CdS2TeZn2 (Imm2) was studied in r2SCAN+D4, where its calculated widest gap near the Fermi level equals 1.100 eV and its calculated gap between filled and empty levels equals 1.100 eV.
Molybdenum on the magnesium site (site 2 of 2) in clinopyroxene magnesium metagermanate (C2/c) (12.5% Mo) was studied in HSE06 (remark: doubtful: the moment doesn't fit the electron count, so bands are partly filled on this k-mesh), where its calculated widest gap near the Fermi level equals 1.887 eV, its calculated gap between filled and empty levels equals 0.000 eV, its net spin moment of the cell equals 2.25 μB and its largest spin moment on one atom equals 1.910 μB. Experiment gives undoped MgGeO3 (Pbca) an optical gap of 5.68 eV (polycrystal, 295 K, diffuse reflectance).
Lithium on the copper site in kaliochalcite (Cu2H3KO10S2) (1 in 4) was studied in PBEsol, where its calculated widest gap near the Fermi level equals 3.750 eV and its calculated gap between filled and empty levels equals 0.000 eV.
Within HSE06, Sr substituting for La in La2YLuO6 (P21/c) (1 in 8) is found to have a calculated widest gap near the Fermi level of 6.026 eV, a calculated gap between filled and empty levels of 0.000 eV, a net spin moment of the cell of 1 μB and a largest spin moment on one atom of 0.207 μB.
Tellurium on the zinc site in CZSiS (Pmn21) (1 in 4) was studied in HISS, where its calculated widest gap near the Fermi level equals 2.198 eV and its calculated gap between filled and empty levels equals 2.198 eV. As measured, undoped Cu2ZnSiS4 (orthorhombic, wurtzite-derived, Pmn21) has a band gap of 2.94 eV.
A neutral native silicon interstitial in GeN8Si4Sn (I-4) (56-atom cell) was studied in r2SCAN-L, where its calculated widest gap near the Fermi level equals 1.172 eV and its calculated gap between filled and empty levels equals 1.172 eV.
Within HSE06, AlCu2GaTe4 (I-42m) is found to have a calculated widest gap near the Fermi level of 1.070 eV and a calculated gap between filled and empty levels of 1.070 eV. When AlCu2GaTe4 (alloy, I-42d) is measured, the band gap is 1.65 eV (film, optical absorption).
Within HSE06, In substituting for Sn (site 2 of 2) in Pb3Sn3Se2Te4 (C2/m) (11.1% In) (remark: doubtful: the cells may differ in a second way, such as a distortion that only some of them made, so their differences needn't come from the stated change) is found to have a calculated widest gap near the Fermi level of 0.257 eV.
Within HSE06, a neutral gallium-on-aluminum antisite defect in AlAs2Ga3Sb2 (C2) (32-atom cell) is found to have a calculated widest gap near the Fermi level of 1.213 eV and a calculated gap between filled and empty levels of 1.213 eV.
Within HSE06, GeSi3 (Cmcm) (under +2.4% of biaxial strain in the (010) plane) is found to have a calculated widest gap near the Fermi level of 0.729 eV and a calculated gap between filled and empty levels of 0.729 eV.
Within AM05+U, Sn substituting for Ca in titanite-type CaGe2O5 (C2/c) (1 in 4) is found to have a calculated widest gap near the Fermi level of 2.031 eV and a calculated gap between filled and empty levels of 2.031 eV.
Within r2SCAN+SOC, calcium metastannate (R-3) is found to have a calculated widest gap near the Fermi level of 3.763 eV and a calculated gap between filled and empty levels of 3.763 eV. In experiments on CaSnO3 (R-3), the band gap is 4.4 eV (powder, optical absorption).
Within DD-RSH-CAM, phosphorus on the oxygen site (3-fold site) in BaNiO8Se2 (R-3) (1 in 32) is found to have a calculated widest gap near the Fermi level of 3.501 eV, a calculated gap between filled and empty levels of 3.501 eV, a net spin moment of the cell of 7 μB and a largest spin moment on one atom of 1.866 μB.
A neutral N vacancy (next to 3 Al and 1 Y) in YGaAl6N8 (P-42m) (32-atom cell) was studied in HSE06 (remark: doubtful: a hybrid seldom loses a moment, so this one has probably kept a false state from its start), where its calculated widest gap near the Fermi level equals 1.803 eV, its calculated gap between filled and empty levels equals 0.000 eV, its net spin moment of the cell equals 0.000 μB and its largest spin moment on one atom equals 0.000 μB.
Within HSE06, osmium on the iron site in B4CeFe4 (P42/n) (6.25% Os) is found to have a calculated widest gap near the Fermi level of 0.643 eV and a calculated gap between filled and empty levels of 0.643 eV.
Antimony on the selenium site in MgSe4Zn3 (P-43m) (1 in 16) was studied in HSE06, where its calculated widest gap near the Fermi level equals 1.829 eV and its calculated gap between filled and empty levels equals 0.000 eV.